DFT results

formula & space group & system & method & remark & volume [Å³ per atom] & measured \\
\hline
Br$_6$Na$_2$W & Fm$\bar{3}$m & - & BEEF-vdW & - & 31.3 & - \\
RbKHgSb & P-6m2 & - & DFT (r2SCAN) & - & 38.9 & - \\
Ti$_{3}$TaCo$_{4}$Al$_{4}$ & Pmm2, orthorhombic & - & DFT (PBEsol) & - & 13.5 & - \\
AgCdGaTe$_{3}$ & Cc, monoclinic & - & hybrid DFT (HSE06) & - & 32.4 & - \\
CrTa$_{4}$NbSi$_{6}$ & P2/m, monoclinic & - & PET-OMat-S (machine-learned potential) & - & 16.6 & - \\
Cd$_{3}$Hg$_{3}$SSe$_{5}$ & Cm, monoclinic & - & DFT (r2SCAN) & - & 28.7 & - \\
Bi$_{4}$P$_{2}$Se$_{3}$ & P$\bar{3}$m1, trigonal & - & HSE06+D3 & - & 26.9 & - \\
CH$_{7}$N$_{7}$O$_{4}$ & Pc, monoclinic & - & r2SCAN+D3(BJ)-ATM & - & 9.0 & volume = 9.59 Å³/atom (293 K, diffraction) \\
Fe$_{4}$CoAl$_{2}$ & R$\bar{3}$m, rhombohedral & under 6 GPa & DFT (r2SCAN) & doubtful & 11.5 & - \\
UNi$_{4}$Al & F$\bar{4}$3m, cubic & +3% isotropic strain within the (001) plane & LDA+SOC & - & 13.0 & - \\
Ti$_{2}$AuNiCu$_{2}$In$_{2}$ & P$\bar{4}$m2, tetragonal & - & DFT (r2SCAN) & - & 15.5 & - \\
Cd3Zn2STe4 & Cm & at 2 GPa & Stillinger-Weber (force field) & - & 28.6 & - \\
AuScTe$_{2}$ & I$\bar{4}$2d, tetragonal & - & SevenNet-l3i5 (machine-learned potential) & - & 34.1 & - \\
stannite-type Cu$_{2}$ZnGeTe$_{4}$ & - & +0.5% isotropic strain within the (110) plane & DFT (r2SCAN) & - & 27.4 & - \\
TaIrCuIn & F-43m & - & DFT (r2SCAN) & - & 15.9 & - \\
AgCu$_{5}$P & P4/mmm, tetragonal & -1.2% isotropic strain within the (100) plane & MACE-MPA-0 (machine-learned potential) & - & 13.6 & - \\
Ni$_{2}$Ga$_{2}$Se$_{5}$ & P$\bar{3}$m1, trigonal & - & DFT (LDA) & - & 19.4 & - \\
BaW$_{2}$O$_{4}$ & I4$_{1}$/amd, tetragonal & - & DFT (PBEsol) & - & 12.6 & - \\
Ti$_{2}$CuAl$_{2}$ & I4mm, tetragonal & - & PET-MAD-S 1.6 (machine-learned potential) & - & 15.0 & - \\
K$_{2}$NaBi & P6$_{3}$/mmc, hexagonal & - & DFT (PBEsol) & - & 38.8 & - \\
Na$_{2}$PtS$_{2}$ & Immm, orthorhombic & - & DFT (r2SCAN) & - & 19.8 & - \\
TiTa$_{2}$Ge$_{2}$ & P4/mbm, tetragonal & - & SCAN & - & 16.0 & - \\
Al$_{2}$BN$_{2}$Sb & P3m1, trigonal & - & rev-vdW-DF2 & - & 13.4 & - \\
GeSe$_{3}$ & P2$_{1}$/m, monoclinic & - & r2SCAN+rVV10 & - & 24.7 & - \\